- TiMo2Ru in Immm: HSE06 calculated band gap 0.0 eV
- tetragonal In3GaAs4 in P-4m2, in the In3GaSb4 lattice: HSE06 calculated band gap 0.0 eV; vs observed: unstrained In0.75Ga0.25As (alloy, F-43m): band gap = 0.57 eV (12 K, band-to-band photoluminescence peak)
- rhombohedral HgAl4As4Se in R3m: GW (G0W0 from r2SCAN) calculated band gap 2.0 eV
- ullmannite-type IrSbSe: DD-RSH-CAM calculated band gap 1.8 eV
- tetragonal VRu2Zn in P4/mmm: HSE03 calculated band gap 0.0 eV
- orthorhombic Sc3InN4 in Cmmm: HSE06 calculated band gap 1.9 eV
- trigonal IrAg2CuAl4 in P3m1: r2SCAN+rVV10+SOC calculated band gap 0.0 eV
- MnRh in Pm-3m, +1.6% biaxial strain in the (110) plane: PBEsol+SOC calculated band gap 0.0 eV
- rhombohedral Ag2SnTeO6 in R3: r2SCAN+D3(BJ)-ATM calculated band gap 0.6 eV
- orthorhombic Sc2Ga3N5 in Imm2: optB88-vdW calculated band gap 2.6 eV
- monoclinic Li2CdSnSe2Te2 in C2: GGA-PBEsol calculated band gap 0.9 eV
- hexagonal TeAsCl in P6_3mc, [1-100] axis strained uniaxially by +1.2%: r2SCAN+rVV10 calculated band gap 1.3 eV
- monoclinic Ba2SeSI2 in C2: r2SCANh calculated band gap 1.9 eV
- orthorhombic Ta3AlC in Cmcm: HSE03 calculated band gap 0.0 eV
- GaB2N2P in I-4m2, on the lattice of AlB2N2P: HSE06 calculated band gap 1.8 eV
- cubic Ti2Rh6B in Fm-3m: r²SCAN calculated band gap 0.0 eV